Crystal, Space group, experiment, Theory, Heat of formation [eV atom⁻¹]
BaNiGe2, "R-3m, rhombohedral", -, r2SCAN, -0.5
TlEu2S3, "P-3m1, trigonal", -, r²SCAN+rVV10, -1.9
Ca3Y9Al18CrSiO48, P1, -, r²SCAN+U, -3.5
ScRuGa3, Pm-3m, -, r2SCAN, -0.6
V3C, "Pnma, orthorhombic", -, r2SCAN, -0.4
BaBO2(OH), "P2_1/c, monoclinic", -, r2SCAN, -2.5
Hf(AsO4)F, "C2/m, monoclinic", -, r2SCAN, -2.6
LaZn2, "Fd-3m, cubic", "LaZn2 (Imma): formation enthalpy = -0.3493 eV/atom (powder, 298 K, solution calorimetry in liquid tin)", r2SCAN, -0.4
K4MgZnSn2, "C2/m, monoclinic", -, r2SCAN, -0.3
Rh3Ir2Pt4, "C2/m, monoclinic", -, r2SCAN, 0.0
LiLaNpO5, "C2/c, monoclinic", -, r²SCAN+U, -3.1
Rb2Co2PdS4, "C2/m, monoclinic", -, r2SCAN, -0.8
YTaPd6, "P4/mmm, tetragonal", -, r2SCAN, -0.7
Cs3Tl2NpCl9, "P-3m1, trigonal", -, r²SCAN+rVV10, -2.0
FrTlTe2, "I4/mcm, tetragonal", -, r²SCAN+rVV10, -0.7
CsCuScCl5, "C2/c, monoclinic", -, r²SCAN+rVV10, -2.0
TaVSi, "Pnma, orthorhombic", -, r2SCAN, -0.7
Ce5AcN6, "C2/m, monoclinic", -, r2SCAN, -1.6
K2Pu2F7, "Cmmm, orthorhombic", -, r2SCAN, -3.6
NaBa4Bi3O, "I4/mcm, tetragonal", -, r²SCAN+rVV10, -1.5
Ca2Pd7, R-3m, -, r2SCAN, -0.5
Ca2MgIn8, "P4/mmm, tetragonal", -, r2SCAN, -0.3
BaPtAuBiSb, "P2_1/m, monoclinic", -, r²SCAN+rVV10, -0.7
Eu4AsS3, "I4/mmm, tetragonal", -, r²SCAN+rVV10, -2.2
SnO, P212121, SnO (P4/nmm): formation enthalpy = -285.8 kJ/mol (298 K), r2SCAN, -1.3
Ti3Nb3Ge2, "R32, rhombohedral", -, r2SCAN, -0.4
LiSr2NTe, "P4/mmm, tetragonal", -, r2SCAN, -1.2
AgPdAuF6, "P4_2nm, tetragonal", -, r2SCAN, -1.2
Y6Fe2Sn, "Immm, orthorhombic", -, r2SCAN, -0.2
Hf2MoSb, P4/mmm, -, r2SCAN, -0.3
MnTcO4Cl, "C2/m, monoclinic", -, r²SCAN+U, -1.7
CsYGeBr6, "P312, trigonal", -, r²SCAN+rVV10, -1.6